crystal, symmetry, lab value, method, T_c obtained by solving the anisotropic Eliashberg equations [K]
SrPd2As2, "I4/mmm, #139", "superconducting temperature 0.92 K (from the jump in heat capacity, on a single crystal)", anisotropic Eliashberg theory in PBEsol, 2.0
NaCl-type tin arsenide, -, "superconducting temperature 3.6 K (roughly, from the resistivity, on a crystal)", anisotropic Eliashberg theory in PBEsol, 0.7
K8Pb, R-3, -, anisotropic Eliashberg theory in PBEsol, 0.0
NdMg, Pm-3m, -, anisotropic Eliashberg theory in PBEsol, 0.5
PaAl3, Pm-3m, -, anisotropic Eliashberg theory in PBEsol, 0.0